With r2SCAN, we obtain for DyCu3Ga2 [P6/mmm] a volume of 15.6 Å³ per atom.
With r2SCAN+U, we obtain for CoB2O4 [C2/c, #15] a volume of 7.9 Å³ per atom.
With r2SCANh, we obtain for La32PN31 [P4mm, #99] a volume of 19.0 Å³ per atom.
With r2SCAN+rVV10, we obtain for alpha-Sr2P2O7 a volume of 14.2 Å³ per atom. Experiment gives it a volume of 14.34 Å³/atom (diffraction).